Calculated properties

[LDA] rock-salt indium(III) arsenide (Fm3̄m, cubic): N(E) within ~0.4 eV of EF = 0.520 states/eV per atom, Hill-averaged shear modulus GH = 31.25 GPa, VRH Young's modulus = 82.29 GPa, elastic tensor component C11 = 157.0 GPa, elastic tensor component C12 = 33.69 GPa, elastic tensor component C44 = 19.10 GPa; vs lab value: InAs (F-43m): shear modulus = 28 GPa, Young's modulus = 74 GPa
[r2SCAN+rVV10] RbTlF2 (Amm2), 3 + 3 superlattice: formation enthalpy = -2.36 eV/atom
[PET-OMAD-S (machine-learned potential)] Ag2SnAsS4 (P1): ΘD (elastic) = 233.3 K
[HSE12] tetragonal Ca1 La1 Se1 Te1 (P4mm, tetragonal), (2+2) SL: theoretical bandgap energy = 0.00 eV
[r²SCAN] tetragonal N2 Sc1 Y1 (P4/mmm, tetragonal), (1+1) SL: ΘD (elastic) = 735.4 K
[PET-OMat-S (machine-learned potential)] tetragonal Co2 Nb1 Ta2 Ti2 W1 (P4̄m2, tetragonal), (1+1) SL: bulk elastic modulus = 182 GPa
[HSE06] monoclinic Au5 Cu5 Sn2 (P2, monoclinic), (1+1) SL: formation enthalpy = -0.07 eV/atom
[MVS] tetragonal La1 Pd2 Zr2 (I4/mmm, tetragonal): N(E) within ~0.4 eV of EF = 0.817 states/eV per atom
[HSE06] HfTiPd2Ni2Al2 (P-4m2), 1 + 1 superlattice: N(E) within ~0.4 eV of EF = 0.451 states/eV per atom
[PET-MAD-S 1.6 (machine-learned potential)] cubic zirconium mononitride: Hill-averaged shear modulus GH = 132.2 GPa, VRH Young's modulus = 327.6 GPa, elastic tensor component C11 = 477.9 GPa, elastic tensor component C12 = 75.13 GPa, elastic tensor component C44 = 99.06 GPa, Voigt-Reuss-Hill Poisson ratio ν_VRH = 0.239; vs lab value: shear modulus = 160 GPa, Young's modulus = 500 GPa (cubic), C11 = 471 GPa (295 K, neutron scattering), C12 = 88 GPa (295 K, neutron scattering), C44 = 138 GPa (295 K, neutron scattering), Poisson's ratio = 0.26
[GGA-PBEsol] orthorhombic Ba1 Ca1 Pb1 (Pnma, orthorhombic): volume = 37.5 Å3/atom
[r²SCAN] orthorhombic Pb1 Rh10 Sn1 (Cmmm, orthorhombic), (1+1) SL: N(E) within ~0.4 eV of EF = 1.179 states/eV per atom